{"compound": "monoclinic protonated trititanate", "space_group": "C2/m", "system": "cell and ions relaxed in r2SCAN+rVV10", "method": "LC-ωPBE", "theoretical band gap [eV]": 10.3, "expt.": "Ti3O5(OH)2 (layered trititanate, C2/m): band gap 3.65 eV (nanostructure, UV-vis diffuse reflectance)"}
{"compound": "spinel manganous ferrite", "system": "lattice parameters and atomic positions from r2SCAN+U", "method": "G0W0@HSE06", "theoretical band gap [eV]": 2.4, "expt.": "MnFe2O4 (Fd-3m): optical gap 1.5 eV (nanostructure, 6 nm, diffuse reflectance)"}
{"compound": "layered perovskite strontium pyroniobate", "space_group": "Cmc21", "method": "PBE0", "theoretical band gap [eV]": 5.0, "expt.": "band gap 3.9 eV (layered perovskite)"}
{"compound": "alpha-tristrontium phosphate", "method": "r²SCAN+D3", "theoretical band gap [eV]": 6.5}
{"compound": "marcasite ruthenium diphosphide", "system": "r2SCAN-optimized structure", "method": "G0W0@r²SCAN", "theoretical band gap [eV]": 0.9, "expt.": "optical gap 1.0 eV (ceramic, 298 K, approximate, sintered, diffuse reflectance)"}
{"compound": "triclinic K2Au2SnS4", "space_group": "P-1", "system": "cell and ions relaxed in r2SCAN+rVV10", "method": "G0W0@PBE", "theoretical band gap [eV]": 3.0, "expt.": "band gap 2.75 eV (triclinic)"}
{"compound": "BaCu2GeS4", "space_group": "P3121", "system": "on the r2SCAN structure", "method": "r²SCAN's gap plus its shift to 300 K, by r²SCAN's harmonic phonons, and in part a learned potential's expansion of a structure that it relaxed and DFT didn't", "theoretical band gap [eV]": 1.2, "expt.": "band gap 2.47 eV (powder)"}
{"compound": "columbite-type calcium metaniobate", "method": "r²SCANh", "theoretical band gap [eV]": 5.1}
{"compound": "orthorhombic BaSn2S5", "space_group": "Pccn", "system": "cell and ions relaxed in r2SCAN+rVV10", "method": "evGW0", "theoretical band gap [eV]": 2.9, "expt.": "BaSn2S5 (orthorhombic): band gap 2.35 eV (single crystal, approximate value)"}
{"compound": "monoclinic Ba2CuTeO6", "space_group": "C2/m", "method": "revPBE+D3", "theoretical band gap [eV]": 0.8}
{"compound": "monoclinic manganese thiophosphate", "space_group": "C2/m", "system": "cell and ions relaxed in r2SCAN+rVV10", "method": "B3LYP", "theoretical band gap [eV]": 3.2, "expt.": "optical gap 2.94 eV (with localised transitions between d levels at lower energies, at 5 K)"}
{"compound": "CdCl2", "space_group": "R-3m", "system": "on the r2SCAN+rVV10 structure", "method": "PBE0", "theoretical band gap [eV]": 5.6, "expt.": "band gap 6.4 eV (single crystal, near-normal-incidence reflectance)"}
{"compound": "orthorhombic CuSe3Br", "space_group": "Pmna", "method": "PBE0", "theoretical band gap [eV]": 2.9, "expt.": "CuSe3Br (phase not stated): optical gap 2.0 eV (single crystal, 298 K, approximate value, spectral reflectance)"}
{"compound": "monoclinic KSb", "space_group": "P21/c", "method": "r2SCAN", "theoretical band gap [eV]": 0.9, "expt.": "band gap 0.9 eV"}
{"compound": "cotunnite-type thorium disulphide", "method": "PBE0", "theoretical band gap [eV]": 2.5}
{"compound": "Ca2Ta2O7", "space_group": "C2", "method": "r²SCANh", "theoretical band gap [eV]": 4.7}
{"compound": "alpha-BaZn2As2", "space_group": "Pnma", "method": "HSEsol", "theoretical band gap [eV]": 0.7, "expt.": "BaZn2As2 (tetragonal ThCr2Si2-type (beta), I4/mmm): band gap 0.23 eV (ceramic, four-probe dc conductivity)"}
{"compound": "scheelite-type barium tungsten oxide", "system": "r2SCAN-optimized structure", "method": "HSE06", "theoretical band gap [eV]": 6.3}
{"compound": "cubic ytterbium hexaboride", "space_group": "Pm-3m", "method": "PBE", "theoretical band gap [eV]": 0.0, "expt.": "band gap 0.32 eV (cubic hexaboride (CsCl-type arrangement), single crystal, 30 K, ARPES with K-dosing and non-parabolic dispersion fits)"}
{"compound": "rutile SnO2", "space_group": "P42/mnm", "system": "on the r2SCAN structure", "method": "DD-r²SCANH with spin-orbit coupling", "theoretical band gap [eV]": 4.0, "expt.": "band gap 3.6 eV (n-type)"}
{"compound": "CdI2-type manganese diiodide", "system": "r2SCAN+U+rVV10 relaxed structure", "method": "G0W0@r²SCAN", "theoretical band gap [eV]": 4.0, "expt.": "MnI2 (P-3m1): band gap 4.4 eV (film, 1 layer, scanning tunnelling microscopy and spectroscopy)"}
{"compound": "monoclinic caesium dihydrogen phosphate", "space_group": "P21/m", "method": "B3LYP", "theoretical band gap [eV]": 7.0}
{"compound": "alpha-Bi2O2(SeO3)", "method": "PBE0", "theoretical band gap [eV]": 4.9}
{"compound": "Li2ZnGe", "space_group": "F-43m", "system": "on the r2SCAN structure", "method": "DD-RSH-CAM with spin-orbit coupling", "theoretical band gap [eV]": 0.1}
{"compound": "monoclinic Sb5O7I", "space_group": "P21/c", "system": "cell and ions relaxed in r2SCAN+rVV10", "method": "G0W0@r²SCAN, plus r²SCAN's shift by spin-orbit coupling", "theoretical band gap [eV]": 4.1, "expt.": "optical gap 3.3 eV (2MC, single crystal, 298 K, optical absorption edge)"}
{"compound": "rock-salt cobaltous oxide", "space_group": "Fm-3m", "method": "r²SCAN+U", "theoretical band gap [eV]": 2.7}
{"compound": "monoclinic cobalt thiophosphate", "space_group": "C2/m", "method": "vdW-DF3-opt2", "theoretical band gap [eV]": 0.0}
{"compound": "orthorhombic Cs2AgVS4", "space_group": "Fddd", "system": "cell and ions relaxed in r2SCAN+rVV10", "method": "r²SCAN0", "theoretical band gap [eV]": 3.3}
{"compound": "monoclinic dibismuth trimolybdenum dodecaoxide", "space_group": "P21/c", "method": "rev-vdW-DF2", "theoretical band gap [eV]": 2.5, "expt.": "band gap 2.88 eV"}
{"compound": "cubic platinum diarsenide", "space_group": "Pa-3", "method": "r2SCAN", "theoretical band gap [eV]": 0.4, "expt.": "band gap 0.8 eV (polycrystal, thermal gap, approximate, sintered sample, from 700-1000 K data, resistivity vs temperature)"}
{"compound": "orthorhombic zirconium(III) iodide", "space_group": "Pmmn", "method": "PBE", "theoretical band gap [eV]": 0.2}
{"compound": "C40 chromium disilicide", "method": "r²SCAN0", "theoretical band gap [eV]": 2.3, "expt.": "band gap 0.35 eV"}